Simulation summary

We ran r²SCAN+rVV10 on a (001)-oriented KRuP surface (P4/nmm, no. 129) and found that its surface energy is 0.12 J/m².

We ran a learned potential, Reuss's bound at 300 K, on a structure that the potential relaxed and DFT didn't on alpha-B$_2$O$_3$ and found that its Reuss bulk modulus at 300 K by a learned potential is 43.6 GPa. Measurements on B2O3 (Cmc21) find a bulk modulus of 169 GPa (powder, synchrotron X-ray diffraction in a diamond anvil cell).

When Sr2Fe(CN)2 (Ibam) is calculated with DFT-r2SCAN, the volume is 14.3 Å³ per atom.

We ran DFT-HSE06 on NaLiZnS$_2$ (P3m1, no. 156) and found that its calculated least direct gap is 3.07 eV. Measurements on NaLiZnS2 (alloy, P-3m1) find a band gap of 3.41 eV (UV-Vis transmission).

When 1T-ZrTe$_2$ is calculated with r²SCAN+rVV10, the density is 6.17 g/cm³, the energy above competing phases is -73 meV/atom, the cohesive energy is 4.69 eV/atom and the states at Fermi level is 0.20 per eV per atom. When ZrTe2 (P-3m1) is measured, the density is 6.38 g/cm³ and the cohesive energy is 4.58 eV per atom (heats of formation).

We ran PET-OMAD, anharmonic (SCPH), on a structure that the potential relaxed and DFT didn't on Cd$_2$SbAs$_2$Cl (C2/c, no. 15) (temperature: 300) and found that its lowest static frequency in the superlattice at 300 K by SCPH in a learned potential is 19 cm⁻¹, its static frequency of the softest mode that doubles the cell at 300 K by SCPH in a learned potential is 19 cm⁻¹, its anharmonicity σ, with zero-point motion, at 300 K by SCPH in a learned potential is 0.26, its vibrational free energy at 300 K by SCPH in a learned potential is -52.0 meV per atom, its temperature from which it is stable by SCPH in a learned potential is 0.0 K and its anharmonicity σ, without zero-point motion, at 300 K by SCPH in a learned potential is 0.26.

When ScAlO$_3$ perovskite is calculated with DFT-r2SCAN, the bulk modulus is 229 GPa. When it is measured, the bulk modulus is 218 GPa (GdFeO3-type perovskite, isothermal, from high-pressure compression).

We ran DFT-r2SCAN on RbLiMoO$_4$ (P6$_3$, no. 173) and found that its energy of formation is -2.31 eV per atom.